## CuCdLa$_{2}$ (No. 123)
LDA results
density of states within about 0.2 eV of the Fermi level: 1.041 states/eV per atom
mean Fermi velocity: 3.549 10⁵ m/s

## AlHgSBr (No. 156)
vdW-DF3-opt2 results
lowest optical phonon at the zone centre (negative if imaginary): 21.01 cm⁻¹

## La$_{3}$SeS$_{2}$ (No. 164)
PET-OMAD-S (machine-learned potential) results
formation energy: -2.00 eV per atom

## MgCd$_{3}$Se$_{4}$ (No. 160)
r2SCAN results
volume: 28.2 Å³ per atom

## Al$_{2}$GaScN$_{4}$ (No. 65), +1.5% uniaxial strain along [100], other dimensions held
PBEsol results
energy relative to the unstrained cell: 3.028 meV/atom
uniaxial stress, positive in tension: 6.793 GPa

## LaSr$_{2}$LiSe$_{4}$ (No. 10)
HSE06 results
calculated band gap: 2.25 eV

## rock-salt ZnO (Fm-3m), +0.5% uniaxial strain along [001]
rigid-ion Morse (force field) results
remark: without LO-TO splitting
highest zone-center phonon: 337 cm⁻¹
observed: unstrained ZnO (P63mc): highest zone-centre phonon = 551.7 cm⁻¹ (single crystal, 10 K, inelastic neutron scattering)

## IrRb$_{4}$O$_{4}$ (No. 12), on the lattice of Cs4IrO4
r2SCAN results
mean distance to the nearest neighbour: 2.338 Å
mean distance from the Rb site to its first shell of neighbours: 2.996 Å

## Si$_{5}$CGe$_{4}$ (No. 119), +2.4% shear strain between [110] and [001]
GFN1-xTB (tight binding) results
energy relative to the unstrained cell: 1.939 meV/atom
shear stress: 1.285 GPa

## SnMg$_{2}$S$_{3}$ (No. 164)
PET-OMAD-S (machine-learned potential) results
remark: without LO-TO splitting
highest zone-center phonon: 344 cm⁻¹

## Zn$_{4}$MgS$_{3}$Te$_{2}$ (No. 44), +2% uniaxial strain along [100]
RS-DDH results
calculated smallest direct gap: 2.311 eV

## HfSeH2 (Pmn21)
MACE-MPA-0 (machine-learned potential) results
formation energy: -0.81 eV per atom